First-principles data

When rock-salt CdS is calculated with WC (remark: doubtful: the gap is so narrow that the bands may be crossed or inverted), the calculated band gap is 0.10 eV. When CdS (P63mc) is measured, the band gap is 2.58 eV (at 1.3 K).
We ran r²SCAN on triclinic C3H5NS2 (space group P-1, triclinic) (P = 3 GPa) and found that its calculated band gap is 2.83 eV.